Au2ZnSnS4 in I-42m was studied in MACE-MPA-0 (machine-learned potential) (remark: without LO-TO splitting), where its highest zone-center phonon equals 279 cm-1.
ordered Sc0.25Ga0.25Al0.5N in P4/mmm was studied in PET-OMat-S (machine-learned potential) (remark: without LO-TO splitting), where its highest zone-center phonon equals 747 cm-1.
KCuTiN2 in P-4m2 was studied in LDA (remark: without LO-TO splitting), where its highest zone-center phonon equals 560 cm-1.
ordered In0.5Ga0.5P0.5Sb0.5 in P3m1 was studied in PBE+D3(BJ) (remark: without LO-TO splitting), where its highest zone-center phonon equals 330 cm-1.
Within PBE, rock-salt sodium bromide (+1.5% (111) biaxial strain) (remark: without LO-TO splitting) is found to have a highest zone-center phonon of 123 cm-1. Experimentally, NaBr (Fm-3m) has a highest zone-centre phonon of 135 cm⁻¹ (film, far-infrared transmission).
La2FeAlO6 in P4/mmm was studied in MACE-MPA-0 (machine-learned potential) (remark: without LO-TO splitting), where its highest zone-center phonon equals 592 cm-1.
alpha-sodium hydroxide was studied in PBE (remark: without LO-TO splitting), where its highest zone-center phonon equals 3717 cm-1.
Within PET-OMat-S (machine-learned potential), NbNi2Ga in P4/mmm (remark: without LO-TO splitting) is found to have a highest zone-center phonon of 235 cm-1.
Within PET-OMat-S (machine-learned potential), Ga5AlP4As2 in P3m1 (remark: without LO-TO splitting) is found to have a highest zone-center phonon of 430 cm-1.
Within MACE-MPA-0 (machine-learned potential), BaAl2SnO6 in I-42m (remark: without LO-TO splitting) is found to have a highest zone-center phonon of 657 cm-1.
Within PBE+D3(BJ), ordered AlTe0.5Se0.25S0.25 in P3m1 (remark: without LO-TO splitting) is found to have a highest zone-center phonon of 456 cm-1.
A two-dimensional structure of GeS (germanium monosulfide) (+2.4% in-plane uniaxial strain perpendicular to the shortest lattice vector, other dimensions fixed) was studied in PBEsol (remark: without LO-TO splitting), where its highest zone-center phonon equals 340 cm-1.
Sn2GeS3 in P-3m1 was studied in AM05 (remark: without LO-TO splitting), where its highest zone-center phonon equals 239 cm-1.
ordered In0.75Ga0.25Sb0.5As0.5 in P-4m2 was studied in PBEsol (remark: without LO-TO splitting), where its highest zone-center phonon equals 226 cm-1.
Within LDA, PdPtSeTe in Pmm2 (remark: without LO-TO splitting) is found to have a highest zone-center phonon of 264 cm-1.
Within SevenNet-l3i5+D3(BJ) (machine-learned potential), 3R-MoSSe in R3m (remark: without LO-TO splitting) is found to have a highest zone-center phonon of 417 cm-1. When MoSSe (Janus 2H-type monolayer, P3m1) is measured, the highest zone-centre phonon is 444 cm⁻¹ (monolayer, 10 K, Raman).
ordered CdS0.5Se0.5 in Pmn21 was studied in Stillinger-Weber (force field) (remark: without LO-TO splitting), where its highest zone-center phonon equals 367 cm-1.
Within GFN1-xTB (tight binding), ordered In0.5Ga0.5N in P3m1 (+2% equibiaxial strain in (10-10), other strain components zero) (remark: without LO-TO splitting) is found to have a highest zone-center phonon of 436 cm-1.
cubic barium zirconate in Pm-3m was studied in PBE (remark: without LO-TO splitting), where its highest zone-center phonon equals 469 cm-1. As measured, it has a highest zone-centre phonon of 520 cm⁻¹ (cubic perovskite, ceramic, IR spectroscopy).
Within PET-OMAD-S (machine-learned potential), InGaBAs3 in P3m1 (remark: without LO-TO splitting) is found to have a highest zone-center phonon of 615 cm-1.
Within PBE+D3, ordered Sn0.5Ge0.25Si0.25 in P-4m2 (external pressure of 1.5 GPa) (remark: without LO-TO splitting) is found to have a highest zone-center phonon of 328 cm-1.
Within PBE, ordered Ga0.5Al0.5As0.5Sb0.5 in R3m (lattice parameters set to GaAlPSb values) (remark: without LO-TO splitting) is found to have a highest zone-center phonon of 339 cm-1.
Within PBEsol, MgCd2Te3 in P3m1 (remark: without LO-TO splitting) is found to have a highest zone-center phonon of 256 cm-1.
Within MACE-MPA-0 (machine-learned potential), Mn2RuNbO6 in R3 (remark: not the ground state; without LO-TO splitting) is found to have a highest zone-center phonon of 654 cm-1.
Ga3AlN4 in P-43m (+1% uniaxial strain along [111]) was studied in PBEsol (remark: without LO-TO splitting), where its highest zone-center phonon equals 688 cm-1.
wurtzite SiGe in P63mc (+3.6% biaxial strain in the (0001) plane) was studied in GFN1-xTB (tight binding) (remark: without LO-TO splitting), where its highest zone-center phonon equals 313 cm-1. Measurements on Si0.5Ge0.5 (diamond-type random alloy, Fd-3m) find a highest zone-centre phonon of 490 cm⁻¹ (film, 300 K, Raman scattering).
Within SevenNet-0 (machine-learned potential), ZnTe (zinc telluride) in F-43m (remark: without LO-TO splitting) is found to have a highest zone-center phonon of 156 cm-1. In the lab, it shows a highest zone-centre phonon of 177 cm⁻¹ (zinc blende, single crystal, 300 K, off-resonance Raman).
Within MACE-MPA-0 (machine-learned potential), CdZnSnO4 in Pmma (remark: without LO-TO splitting) is found to have a highest zone-center phonon of 635 cm-1.
Hf2Li in I4/mmm was studied in PBEsol (remark: without LO-TO splitting), where its highest zone-center phonon equals 375 cm-1.
Al2CTe in R3m was studied in PET-OMat-S (machine-learned potential) (remark: without LO-TO splitting), where its highest zone-center phonon equals 672 cm-1.
chalcopyrite silver aluminum selenide (external pressure of 1.5 GPa) was studied in PBE (remark: without LO-TO splitting), where its highest zone-center phonon equals 353 cm-1.
Within rev-vdW-DF2, MoAl3 in I4/mmm (remark: without LO-TO splitting) is found to have a highest zone-center phonon of 370 cm-1.